Simulation summary

Formula & Symmetry & Case & experimental value & Theory & Remark & Result \\
\hline
Mo$_{3}$VTe$_{8}$ & No. 187 & Se atom occupying a Te lattice site (site 3 of 4), 1 of 24 replaced & - & LDA & doubtful: it includes the strain energy of another functional's geometry & substitutional energy -0.6 eV \\
FeSeO$_{3}$F & No. 14 & - & - & PBEsol+DMFT & not the ground state & largest screened d-shell local moment in the paramagnetic phase 4.743 Bohr magnetons; maximum equal-time d-shell moment 4.766 Bohr magnetons \\
CuClI & P-1 & - & - & LDA & - & volume per atom 24 Å3/atom \\
silver gallium telluride & No. 115 & - & AgGaTe2 (I-42d): band gap 1.15 eV & N12 & - & calculated E$_{g}$ 0.0 eV \\
ZrPd$_{2}$Zn$_{2}$ & - & thin (100)-oriented layer, slab thickness of about 11 Å, indexed in the ordered cell, Pd atoms nearest the surface replaced with Pt & - & GGA-PBEsol & - & DOS within ~0.2 eV of E$_{F}$ 0.694 states/eV per atom \\
Ag2SnSbTe4 & P2/m & Bi substituting for Sb, 1 in 4 & - & r²SCAN & - & lattice constant a 7.419 Å; b-axis length 4.316 Å; c lattice constant 7.489 Å; ⟨d⟩ from the doped site to its 6 NNs 3.134 Å; volume change per atom 0.574 % \\
Rh$_{4}$Pd & - & thin (001)-oriented layer, film thickness ~14 Å, {110}-oriented with respect to the parent cubic axes, Co in place of the outermost Rh & - & HSE & - & magnetic moment per atom 1.3 μB/atom \\
In2TeSe & P-3m1 & sheet, 2 layers & - & r2SCAN+D3(BJ) & - & reciprocal of the direction-averaged inverse hole effective mass 1.693 m_0 \\
Mg$_{2}$LaAs$_{2}$ & No. 164 & Sr atom occupying a La lattice site, 1 of 9 replaced & - & MS2 & - & DOS within ~0.4 eV of E$_{F}$ 0.320 states/eV per atom \\
LaY$_{3}$Ag$_{2}$ & No. 123 & (110) facet, 7.6 Å thick film & - & GGA-PBEsol & - & γ$_{surf}$ 1.0 J m⁻² \\
Ca$_{2}$Ag$_{5}$Zn$_{2}$ & No. 123 & neutral Ca self-interstitial, simulation box of 36 atoms & - & N12 & - & DOS within ~0.4 eV of E$_{F}$ 0.406 states/eV per atom \\
Ba$_{2}$Ag & No. 157 & neutral Ba-site vacancy (4-fold site), simulation box of 27 atoms & - & LDA & - & DOS within ~0.4 eV of E$_{F}$ 1.020 states/eV per atom \\
La$_{2}$RhPtP$_{2}$ & No. 187 & - & - & GGA-PBEsol & - & elastic constant C$_{33}$ 161.2 GPa; elastic constant C$_{44}$ 42.86 GPa; Poisson's ratio (Hill) 0.342; polycrystalline P-wave velocity 4.624 km/s; polycrystalline transverse sound velocity 2.265 km/s; Debye temperature derived from elastic moduli 277.7 K \\
BaMgAg & No. 62 & (001) facet, 13.5 Å thick film & - & rev-vdW-DF2 & - & calculated E$_{g}$ 0.0 eV \\
(11-20)-oriented BiLi2RbCl6 surface & R-3 & 13.1-Å-thick slab & - & HSE & doubtful: the cells may differ in a second way, such as a distortion that only some of them made, so their differences needn't come from the stated change & electron affinity χ 3.3 eV \\
NbCo$_{3}$ & No. 166 & (0001) facet, 8.2 Å thick film & - & PBEsol+DMFT & - & largest screened d-shell local moment in the paramagnetic phase 0.535 Bohr magnetons; maximum equal-time d-shell moment 1.764 Bohr magnetons; quasiparticle mass renormalisation 1.717 \\
HInO$_{2}$ & No. 198 & Cd atom occupying an In lattice site, 1 of 8 replaced & - & r2SCAN+rVV10 & - & total spin moment m$_{s}$ of the cell 1 Bohr magnetons; largest on-site spin moment 0.135 Bohr magnetons \\
Nb$_{2}$MnFe$_{2}$Al & No. 63 & - & - & MS1 & doubtful: it includes the strain energy of another functional's geometry & enthalpy of mixing ΔH$_{mix}$ from the P63/mmc end members Nb$_{2}$Mn$_{3}$Al and Nb$_{2}$Fe$_{3}$Al -29.57 meV/atom \\
Tl4ZrS4 & C2/m & O substituting for S (2-fold site), 1 in 12 & - & LDA & doubtful: it includes the strain energy of another functional's geometry & substitutional energy -2.2 eV \\
Co$_{4}$Ru$_{3}$Ni & No. 115 & - & - & SOGGA & - & magnetic moment per atom 0.5 μB/atom \\
VRu$_{2}$Zn & No. 123 & neutral vanadium-on-Ru antisite defect, simulation box of 32 atoms & - & r²SCAN & - & mean outward relaxation of the nearest neighbours around the defect 0.007 Å; maximum host-atom displacement 0.054 Å \\
B$_{4}$CO$_{4}$ & No. 82 & - & - & MACE-MPA-0 (machine-learned potential) & - & frequency of the lowest Γ-point optical mode (negative values denote imaginary frequencies) 328.7 1/cm \\
magnesium tin nitride & No. 122 & (110) facet, 8.5 Å thick film & - & TPSS & doubtful: it includes the strain energy of another functional's geometry & γ$_{surf}$ 1.7 J m⁻² \\
scheelite-type YVO4 & I41/a & - & YVO4 (I41/amd): band gap 3.8 eV & r2SCANh & - & calculated largest energy gap near the Fermi level 4.069 eV; calculated gap between the highest occupied and lowest unoccupied levels 4.069 eV \\